First-principles data

Crystal	Space group	Case	Theory	Remark	Work function Φ [eV]	experiment
GeSb2Te4	R3m	free-standing 2D crystal, 2L	rev-vdW-DF2	doubtful	4.40	-
AlO3V(0001) slab	R-3	9.1 Å thick layer	DFT (PBEsol)	-	3.45	-
AlCu(10-10) slab	R-3m	5.6 Å thick layer	DFT (PBEsol)	-	4.44	-
1T-Se2Ti	P-3m1	free-standing 2D crystal, number of layers: 1	DFT (LDA)	-	5.58	-
As2Br2NbV	-	free-standing 2D crystal	DFT (PBEsol)	doubtful	4.05	-
TiCrC2	R-3m	(11-20) surface, 4.4 Å film	DFT (PBEsol)	-	4.35	-
CGaTa2	-	thin (10-10)-oriented layer, film thickness ~8 Å, plane indexed on the ordered lattice, Li replacing the outermost Ga atoms	DFT (PBEsol)	-	3.49	-
FeSbTi	-	thin (110)-oriented layer, thickness ≈ 8 Å, Mn substituted for the outermost Ti	DFT (PBEsol)	doubtful	4.36	-
B2 AlNi(110) slab	Pm-3m	8.1 Å thick layer	DFT (PBEsol)	-	4.84	work function 4.8 eV (single crystal, (110) face)
C2GeSn(11-20) slab	R3m	6.8 Å thick layer	DFT (PBE)	-	4.23	-
Hg3Li(0001) slab	P63/mmc	7.2 Å thick layer	DFT (PBEsol)	-	3.94	-
O2V	-	thin (100)-oriented layer, ~9 Å thick	DFT (PBE)	-	5.74	-
orthorhombic PtSi(001) slab	Pnma	14.9 Å thick layer	WC	-	4.73	PtSi (Pnma): work function 5.4 eV (300 K)
IrRu2(100) slab	Immm	5.4 Å thick layer	DFT (r2SCAN)	-	4.79	-
Hg2K(110) slab	Imma	4.5 Å thick layer	revPBE	-	1.28	-
Be2B	-	(111) film, about 11 Å thick	DFT (PBEsol)	-	4.60	-
MoN2W(11-20) slab	P3m1	5.6 Å thick layer	DFT (LDA)	-	4.62	-
TaNbP4	Cm	(010) surface, 8.1 Å film	PW91	-	4.25	-
TaW5(100) slab	P2/m	10.9 Å thick layer	optB88-vdW	-	4.32	-
Al3Cu4(100) slab	C2/m	8.4 Å thick layer	DFT (PBEsol)	-	4.49	-
Mn2SbPSe6	R3	sheet, 2 layers	DFT (LDA)	doubtful	5.13	-
Co2NiSi6(101) slab	I4/mmm	11.1 Å thick layer	DFT (PBEsol)	-	4.82	-
CdI2-type FeI2	-	free-standing 2D crystal, 4L	DFT (LDA)	-	4.80	-
Al4TaTi(010) slab	Amm2	7.8 Å thick layer	DFT (r2SCAN)	-	4.35	-